We ran DFT (PBEsol) on Lu2SnO (P4/nmm) (lattice parameters set to La2SnO values) and found that its average nearest-neighbor distance is 2.516 Å and its average Lu-site bond length (first coordination sphere) is 2.382 Å.

We ran HSE06 hybrid DFT on HgSe (P3_221) (uniaxially strained by +1.6% along [1-100]) and found that its volume per atom is 29.7 Å3/atom. Experimentally, unstrained HgSe (F-43m) has a volume of 28.15 Å³/atom (diffraction).

When In2Sc3AlN6 (Pm) is calculated with DFT (PBEsol), the lowest ω_opt(Γ) (< 0 if imaginary) is 124.3 cm-1, the relative permittivity εr (electronic contribution, averaged over directions) is 8.956 and the n_avg (long-wavelength limit, mean over directions) is 2.993.

We ran DFT (PBEsol) on Co5Ti6 (Immm) and found that its Debye temperature ΘD from the average sound velocity is 395.7 K.

We ran DFT (PBEsol) on PdPt3In4 (Im-3m) and found that its electronic DOS in a window of about ±0.2 eV centered on the Fermi energy is 0.348 states/eV per atom.

We ran DFT (PBEsol) on InGa5P2Sb4 (P3m1) (under biaxial strain of -0.75% in the (0001) plane) and found that its E(ε) − E(0) is 1.298 meV per atom and its average in-plane stress (tensile positive) is -0.952 GPa.

When SnSi5 (Fmm2) is calculated with GW (G0W0 from r²SCAN), the calculated VBM–CBM gap is 0.53 eV.

We ran DFT (PBEsol) on La2Cu2Se5 (P4_2/m) and found that its lowest ω_opt(Γ) (< 0 if imaginary) is 43.75 cm-1.

We ran rVV10 on C12H12Br2Cl2CuN2 (P-1) (+3% biaxial strain in the (001) plane, other dimensions held) and found that its net magnetization is 0.03 μB per atom.

We ran HSE06 hybrid DFT on Gd2CN2O2 (P-3m1) (under biaxial strain of -1.6% in the (0001) plane) and found that its maximum local spin moment is 6.843 Bohr magnetons.

When a 2D form of VI3 is calculated with r²SCAN+rVV10, the net magnetization is 0.50 μB per atom.

When AgCu2GaTe4 (I-42m) (-1% biaxial strain in the (001) plane) is calculated with r2SCAN meta-GGA, the electronic DOS in a window of about ±0.2 eV centered on the Fermi energy is 0.615 states/eV per atom, the E(ε) − E(0) is 0.915 meV per atom and the average in-plane stress (tensile positive) is -0.405 GPa.

When Co2PtNi (Pmmm) is calculated with SOGGA, the electronic DOS in a window of about ±0.2 eV centered on the Fermi energy is 1.106 states/eV per atom, the mean Fermi velocity ⟨vF⟩ is 2.817 10⁵ m/s, the spin polarization near the Fermi level is -69.80 %, the maximum local spin moment is 1.739 Bohr magnetons and the orbital moment of the most magnetic element is 0.066 Bohr magnetons.

When D019 V3Sn (under biaxial strain of -0.5% in the (0001) plane) is calculated with DFT (PBEsol), the electronic DOS in a window of about ±0.2 eV centered on the Fermi energy is 1.379 states/eV per atom, the E(ε) − E(0) is 0.748 meV per atom and the average in-plane stress (tensile positive) is -1.424 GPa.

We ran r²SCAN+D4 on MgZnSe2 (R3m) (remark: doubtful: it includes the strain energy of another functional's geometry) and found that its heat of formation is -1.15 eV/atom.

When RuTi2O6 (P312) (under biaxial strain of -1.5% in the (0001) plane) is calculated with HSE06 hybrid DFT, the calculated VBM–CBM gap is 0.00 eV.

When YAlGeO5 (Pbam) is calculated with r2SCAN meta-GGA, the volume per atom is 10.6 Å3/atom.

When Lu3In5 (Cmmm) is calculated with DFT (PBEsol), the calculated VBM–CBM gap is 0.00 eV.

We ran r2SCAN meta-GGA on Ti3Fe2Pt (P4/mmm) and found that its crystallographic density Dx is 9.133 g/cm3, its average nearest-neighbor distance is 2.578 Å, its a is 2.888 Å, its unit-cell edge length c is 9.816 Å and its mean Pt-site bond distance (CN = 12) is 2.824 Å.

We ran PET-MAD-S 1.6 (machine-learned potential) on NaIn3As2Se2 (P-4m2) and found that its elastic modulus C44 is 8.98 GPa, its Poisson's ratio (Voigt–Reuss–Hill average) is 0.360, its longitudinal sound speed in the polycrystalline material is 3.453 km s⁻¹, its isotropic aggregate VS is 1.614 km s⁻¹ and its Debye temperature ΘD from the average sound velocity is 175.1 K.

When C5H13N3O3 (P-1) is calculated with HSE06+D3(BJ), the calculated VBM–CBM gap is 5.75 eV.

When FePt4Ni4 (I4/mmm) is calculated with vdW-DF2, the electronic DOS in a window of about ±0.2 eV centered on the Fermi energy is 0.970 states/eV per atom, the spin polarization near the Fermi level is -22.59 % and the maximum local spin moment is 2.869 Bohr magnetons.

We ran r2SCAN meta-GGA on Cr2Pd3Pt3 (Fmmm) (NM calculation) and found that its electronic DOS in a window of about ±0.4 eV centered on the Fermi energy is 1.726 states/eV per atom.

We ran r2SCAN meta-GGA on TaMnC (P-62m) and found that its electronic DOS in a window of about ±0.2 eV centered on the Fermi energy is 0.515 states/eV per atom.